Computed values

At the PBE level, LiCuI2 (space group P4/mmm) shows a formation energy of -0.64 eV per atom. According to PET-OMat-S (machine-learned potential), CoNiAl (space group P3m1) has a formation energy of -0.15 eV per atom. Measurements on MgZn2O3 (alloy, P63mc) find a band gap of 3.99 eV (film, optical transmission). At the PBE+D3 level, MgZn2O3 (space group Imm2) shows a computed smallest direct gap of 1.513 eV. According to LAK, Ba1 Bi2 Cr2 O1 (space group P4/mmm, no. 123) has a density of states within about 0.2 eV of the Fermi level of 0.247 states/eV per atom, a spin polarisation near the Fermi level of 89.72 % and a largest spin moment on one atom of 3.385 μB. In the lab, GaTe0.5Se0.5 (alloy, monoclinic, C2/m) shows a band gap of 1.8 eV (nanostructure, photoluminescence). According to HSE06@PBE, ordered GaTe0.5Se0.5 (space group P-6m2, no. 187) (pressure: 4 GPa) has a computed smallest direct gap of 1.029 eV. At the PBE level, Cr1 Rh3 (space group Pm-3m, no. 221) shows a net magnetic moment of 0.31 μB per atom. According to PET-OMAD-S+D3(BJ) (machine-learned potential), Hf1 Pt1 Se4 (space group P2/m, no. 10) has a shear modulus (Hill average) of 25.46 GPa and a Young's modulus (Hill average) of 65.22 GPa. According to MACE-MPA-0+D3(BJ) (machine-learned potential), Cs2SnI6 double perovskite has a shear modulus (Hill average) of 4.89 GPa, a Young's modulus (Hill average) of 12.94 GPa, an elastic constant C11 of 15.69 GPa, an elastic constant C12 of 10.44 GPa, an elastic constant C44 of 7.41 GPa and a Poisson's ratio (Hill average) of 0.323.